First-principles data

- monoclinic Fe2P2O7 (space group P21/c, monoclinic): derived from the RPA on the spins' coupling (on r2SCAN+U's orbitals) (remark: too small to rank the orders) RPA energy of the ferromagnetic state relative to the most stable antiparallel order 2 meV per magnetic atom
- triclinic GeV2O6 (space group P-1, triclinic): r2SCAN+U modulus of rigidity (G) 69 GPa, elastic modulus 181 GPa
- alpha-Cu3V2O8: the RPA on the spins' coupling (on r2SCAN+U's orbitals) (remark: too small to rank the orders) RPA energy gain of ferromagnetic over antiparallel alignment -4 meV per magnetic atom
- orthorhombic CaHfO3, gap: HSE06, wavelength: 257, thickness: 500: DFT (r2SCAN) calculated Kane energy at the minimum direct band gap 0.59 eV
- ErCoIn5 (space group P4/mmm): DFT (r2SCAN) mass density 8.75 g/cm³, E_hull (compound itself excluded from the hull) 1 meV/atom, DOS at EF 0.32 per eV per atom
- orthorhombic Y4FeGe8 (space group Pmm2, orthorhombic): DFT (r2SCAN) magnetic moment per atom 0.00 μ_B/atom
- tetragonal ThRuSi3 (space group I4mm, tetragonal): DFT (r2SCAN) modulus of rigidity (G) 71 GPa, elastic modulus 182 GPa
- SrSi3 (space group I4/mmm): DFT (r2SCAN) mass density 3.48 g/cm³, E_hull (compound itself excluded from the hull) 157 meV/atom, atomisation energy per atom 4.11 eV atom⁻¹, DOS at EF 0.29 per eV per atom
- orthorhombic CaY2BeO5 (space group Pna21, orthorhombic): DFT (r2SCAN) bulk modulus 162 GPa
- orthorhombic Cs2CoSe2 (space group Ibam, orthorhombic): DFT (r2SCAN) modulus of rigidity (G) 7 GPa, elastic modulus 18 GPa
- (0001)-oriented rhombohedral BiSb surface (space group R3m, rhombohedral): r2SCAN+rVV10 E_surf 0.37 J m-2
- (100)-oriented tetragonal Ti4ZnGa5 surface (space group P4/m, tetragonal): DFT (r2SCAN) E_surf 1.71 J m-2
- orthorhombic Cd2SnSe4 (space group Imma, orthorhombic): r2SCAN+rVV10 bulk modulus 60 GPa
- UO2(OH)2 (space group Pbca): r2SCAN+rVV10 magnetic moment per atom 0.00 μ_B/atom
- petedunnite (CaZnSi2O6) (space group C2/c, monoclinic): DFT (r2SCAN) V/N 11.1 Å³ per atom [lab value: volume 11.10 Å³/atom (298 K, diffraction)]
- half-Heusler ZrCoSb (space group F-43m): the relaxation of a second structure type (r2SCAN) DFT energy gap difference (PbFCl-type minus starting phase) -1.22 eV, volume change on transformation to the PbFCl-type structure -1.5 %
- monoclinic Sn5Se6 (space group C2/m, monoclinic): r2SCAN+rVV10 V/N 27.7 Å³ per atom
- orthorhombic Nb4CoPt3 (space group Pmm2, orthorhombic): DFT (r2SCAN) magnetic moment per atom 0.08 μ_B/atom
- α-SnWO4: DFT (r2SCAN) magnetic moment per atom 0.00 μ_B/atom
- CaFe4Al8 (space group I4/mmm): DFT (r2SCAN) V/N 14.8 Å³ per atom
- Li6AgCd2 (space group R-3m), (02-21) surface: DFT (r2SCAN) E_surf 0.67 J m-2
- (33-1)-oriented monoclinic Ti3CO surface (space group C2/c, monoclinic): DFT (r2SCAN) work function Φ 3.28 eV
- beta-MgMoO4: DFT (r2SCAN) magnetic moment per atom 0.00 μ_B/atom
- (12-32)-oriented rhombohedral In3CrF6 surface (space group R-3, rhombohedral): r2SCAN+U E_surf 0.18 J m-2
- rhombohedral Mg3Ga2Se6 (space group R3, rhombohedral): a learned potential, quasi-harmonic to first order, on a structure that the potential relaxed and DFT didn't coefficient of linear thermal expansion parallel to c at 300 K (machine learning force field) 4.0 10⁻⁶/K
- monoclinic Zr2Ti2C3 (space group C2/m, monoclinic): DFT (r2SCAN) mass density 5.56 g/cm³, E_hull (compound itself excluded from the hull) 15 meV/atom, atomisation energy per atom 7.15 eV atom⁻¹, DOS at EF 0.38 per eV per atom
- SnV6O12 (space group R-3): r2SCAN+U (remark: the magnetic order is undecided) maximum local moment m_max 1.36 μ_B, spontaneous magnetization 0.61 T, magnitude of the spin polarisation of the Fermi-level density of states 100 %, magnetic energy difference ΔE = E_other − EFM (lowest-energy other order) 1 meV per magnetic atom
- wurtzite-derived Zn2PN3: DFT (r2SCAN) calculated smallest direct gap 3.85 eV
- hexagonal VSi2: r2SCAN with spin-orbit coupling in second variation orbital magnetic moment of the most magnetic atom (r2SCAN) 0.001 μ_B
- quadruple perovskite LaCu3Ru4O12: DFT (r2SCAN) magnetic moment per atom 0.20 μ_B/atom
- tetragonal Sr2GaTaO6 (space group I4/m, tetragonal): DD-r2SCANH with spin-orbit coupling difference between the lowest direct and fundamental band gaps (E_dir − Eg) in DD-r2SCANH 0.00 eV
- trirutile-type NiTa2O6: hybrid DFT (HSE06) V/N 11.3 Å³ per atom [lab value: volume 11.33 Å³/atom (diffraction)]